Simulation summary

formula  symmetry  theory  remark  energy of formation [eV per atom]  measured
trigonal WTiC  P3m1  GGA-PBE  -  -0.50  -
cubic SnRu₂Lu  Fm3̄m  r²SCAN  -  -0.43  -
YGaN2  P3m1  GGA-PBEsol  -  -0.94  -
hexagonal HfWC₂  P6̄m2  r²SCAN  -  -0.40  -
NiZrGe half-Heusler  -  GGA-PBE  -  -0.80  -
trigonal BeCdSSe  P3m1  PET-OMAD-S (machine-learned potential)  -  -0.60  -
trigonal VTaN  P3m1  AM05  -  -1.07  -
tetragonal Al₂GaAsN₄  I4̄2m  GGA-PBEsol  -  -0.53  -
ScB2C2  P4/mbm  GGA-PBEsol  -  -0.42  -
orthorhombic ordered Sn₀.₂₅Si₀.₇₅  Fmm2  optB88-vdW  -  0.21  -
trigonal VTaC  P3m1  GGA-PBEsol  -  -0.55  -
Nowotny–Juza CdLiAs  -  PET-OMat-S (machine-learned potential)  -  -0.48  -
L12 scandium trialuminide  Pm3̄m  PET-OMat-S (machine-learned potential)  -  -0.45  formation enthalpy = -174 kJ/mol (L12 ordered cubic, 300 K)
Hf2ZrC2N  P3m1  r²SCAN  -  -1.45  -
trigonal NbTaN  P3m1  GGA-PBEsol  -  -0.95  -
tetragonal MoWC  I4̄m2  PET-MAD-S 1.6 (machine-learned potential)  -  -0.02  -
scheelite-type NaO₄I  -  GGA-PBEsol  -  -0.73  formation enthalpy = -429.3 kJ/mol (298.15 K)
trigonal NbSiC₂  P3m1  GGA-PBE  doubtful: it includes the strain energy of another functional's geometry  0.03  -
trigonal NbZr₂CN₂  P3̄m1  GGA-PBEsol  -  -1.37  -
trigonal NbTiN₂  P3̄m1  PET-MAD-S 1.6 (machine-learned potential)  -  -1.64  -
CdZnS2  P-4m2  r²SCAN  -  -0.87  -
cubic Al₂RuTi  F4̄3m  r²SCAN  -  -0.64  -
tetragonal Pd₃Mg  I4/mmm  GGA-PBEsol  -  -0.45  -
rutile osmium dioxide  -  DFT-LDA  -  -1.29  formation enthalpy = -70.4 kcal/mol (298 K)
trigonal Be₂CaP₂  P3̄m1  r²SCAN  -  -0.86  -
CaSnF6  Fm-3m  vdW-DF-C09  -  -3.18  -
cubic InBiAu  F4̄3m  PET-OMat-S (machine-learned potential)  -  -0.09  -
AlB2-type TaB2  P6/mmm  GGA-PBE  -  -0.65  formation enthalpy = -194.7 kJ/mol (298 K, calorimetry)
hexagonal Mo₂TaCN₂  P6̄m2  r²SCAN  -  -0.70  -
Ag3Cu3Sn2  P-6m2  MACE-MPA-0 (machine-learned potential)  -  0.07  -
hexagonal CuNb  P6₃/mmc  MACE-MPA-0 (machine-learned potential)  -  0.60  -
TiWMoC2  R3m  r²SCAN  -  -0.29  -